Computed values

B1 CdS; DFT-PBEsol (remark: doubtful: the gap is so narrow that the bands may be crossed or inverted); computed smallest direct gap 1.875 eV; vs experimental value: CdS (wurtzite, P63mc): band gap 2.5 eV (bulk)
cubic RbGeI$_{3}$; TPSS; volume 41 Å³/atom; vs experimental value: volume 43.07 Å³/atom (diffraction)
NbN (niobium nitride) in P6$_{3}$mc, No. 186; DFT-PBEsol; lattice constant a 3.156 Å; lattice constant c 5.976 Å; density 6.888 g/cm³; mean distance to the nearest neighbour 1.971 Å; shortest distance from Nb to another atom 1.971 Å; vs experimental value: NbN (phase not stated): density 8.26 g/cm³ (pycnometry)
ordered InAs$_{0.5}$Sb$_{0.5}$ in P$\bar{4}$m2, No. 115; PBE+D3(BJ); bulk modulus 47 GPa
GaPO$_{4}$ in I$\bar{4}$, No. 82; DFT-HSE06; computed band gap 6.5 eV; vs experimental value: GaPO4 (P3121): band gap 7.1 eV
Sr2HfTiO6 in P4/mmm, at 4 GPa; DFT-PBEsol (remark: doubtful); hole mass (harmonic mean over directions) 1.235 m_e
PtSeTe in P$\bar{3}$m1, No. 164, P-3m1 order with 50% unlike pairs; r2SCAN+D3(BJ); lattice constant a 3.903 Å; lattice constant c 10.20 Å; density 9.912 g/cm³; mean distance to the nearest neighbour 2.613 Å
Ga$_{4}$Al$_{2}$PAs$_{5}$ in Cm, No. 8, +1.5% biaxial strain in the (100) plane; DFT-r2SCAN; hole mass (harmonic mean over directions) 0.186 m_e
TiSiO$_{4}$ in Pmma, No. 51; DFT-PBEsol; formation energy -2.9 eV/atom
TiVSiGe in Pm, +1.6% biaxial strain in the (010) plane; DFT (LDA); density of states within about 0.2 eV of the Fermi level 0.646 states/eV per atom; mean Fermi velocity 3.332 10⁵ m/s
Co$_{2}$Ni$_{2}$GeSi$_{3}$ in Pm, No. 6, +1.6% biaxial strain in the (001) plane; GFN1-xTB (tight binding); energy relative to the unstrained cell 4.289 meV/atom; mean in-plane stress, positive in tension 2.721 GPa
ordered In$_{0.2}$Ga$_{0.8}$N in R3m, No. 160; SevenNet-0 (machine-learned potential); formation energy -0.3 eV/atom